Task: estimate the RPBE result for Se substituting for As (site 1 of 2) in Al3P2As (P1) (1 in 4) (remark: doubtful).
Answer: net spin moment of the cell 0.328 μB and largest spin moment on one atom 0.041 μB

Q: What does r2SCAN meta-GGA give for TiIrSi2 (No. 31)?
A: The calculated band gap is 0.0 eV.

In experiments on GaSe (P63/mmc), the volume is 24.13 Å³/atom (diffraction).
Q: What does rev-vdW-DF2 give for gamma-gallium selenide (No. 160)?
A: The volume is 25 Å³ per atom.

Q: What does PBE+D3(BJ) give for the (001) surface of rock-salt InAs (Fm-3m) (14.1 Å film)?
A: The density of states within about 0.2 eV of the Fermi level is 0.593 states/eV per atom.

Task: estimate the GGA-PBEsol result for the (010) surface plane of RhMnS4 (No. 14) (11.0-Å-thick slab) (remark: doubtful).
Answer: mean distance to the nearest neighbour 2.204 Å, distance between the film's outermost nuclei 9.479 Å and shortest distance between two atoms 2.119 Å

Q: What does MACE-MPA-0+D3(BJ) (machine-learned potential) give for CaMg7Si4 (No. 215)?
A: The formation energy is -0.2 eV per atom.

Task: estimate the GGA-PBE result for the (100) surface plane of BaCuCoAs2 (No. 119) (4.1-Å-thick slab) (remark: doubtful).
Answer: net magnetic moment 0.0 μB per atom

Task: estimate the GGA-PBE result for the (010) surface of lautite (CuAsS) (Pnma) (7.5 Å film).
Answer: work function 5.0 eV

Q: What does GGA-PBEsol give for the (11-20) surface plane of GaAlPSb (No. 160) (6.2-Å-thick slab)?
A: The surface energy is 0.6 J/m².

Task: estimate the PBE+D3(BJ) result for a nanosheet of Bi2SeTe2 (No. 160) (1-layer) (remark: doubtful).
Answer: ionization potential 5.8 eV

Task: estimate the PET-MAD-S 1.6 (machine-learned potential) result for the (010) surface plane of alumotantite (aluminum tantalate) (16.9-Å-thick slab).
Answer: surface energy 1.5 J/m²

Q: What does GGA-PBEsol give for the (11-20) surface plane of Sc2O3 (scandium oxide) (No. 164) (10.1-Å-thick slab)?
A: The surface energy is 1.6 J/m².

Task: estimate the PET-MAD-S 1.6 (machine-learned potential) result for Ti2HfCN2 (No. 71) (remark: without LO-TO splitting).
Answer: highest zone-center phonon frequency 679 cm⁻¹

Task: estimate the PBE+D3(BJ) result for a nanosheet of NbMoS4 (No. 12) (1-layer).
Answer: formation energy -1.0 eV per atom

Q: What does WC give for a V_{Sn}^{×} center in ZnSnO3 (zinc metastannate) (No. 155) (cell size N_atoms = 40)?
A: The net spin moment of the cell is 4 μB and the largest spin moment on one atom is 0.347 μB.

Task: estimate the DFT-LDA result for the (010) surface plane of BaZn2As2 (No. 62) (8.4-Å-thick slab).
Answer: ionization potential 4.0 eV

Task: estimate the r2SCAN meta-GGA result for BSbO4 (No. 82).
Answer: calculated smallest direct gap 3.706 eV

Q: What does GGA-PBE give for the (110) surface plane of α-lanthanum dicarbide (11.2-Å-thick slab)?
A: The mean distance to the nearest neighbour is 1.745 Å, the distance between the film's outermost nuclei is 8.471 Å and the shortest distance between two atoms is 1.290 Å.

Q: What does GGA-PBE give for an Au_{Co} center in CoNi2Si6 (No. 164) (substituted fraction x = 1/4) (remark: doubtful)?
A: The substitution energy is 2.9 eV.

Task: estimate the SevenNet-l3i5 (machine-learned potential) result for TaNb3O8 (Cmmm).
Answer: bulk modulus 233 GPa

Q: What does DFT-LDA give for a neutral O vacancy (next to 2 Sc and 1 Sn) in Sc4SnO8 (C2/m) (26-atom cell, from the pure elements) (remark: doubtful: it includes the strain energy of another functional's geometry)?
A: The formation energy is 4.9 eV.

Q: What does HSE06 hybrid DFT give for a nanosheet of rucklidgeite (PbBi2Te4) (1-layer)?
A: The calculated smallest direct gap is 1.698 eV.

Q: What does HSE06@PBE give for a nanosheet of SnSO4 (stannous sulfate) (No. 62) (2L)?
A: The calculated smallest direct gap is 5.039 eV.

Task: estimate the DFT-LDA result for the (11-20) surface plane of CdZnSeTe (No. 160) (19.7-Å-thick slab) (remark: doubtful: it includes the strain energy of another functional's geometry).
Answer: surface energy 0.4 J/m²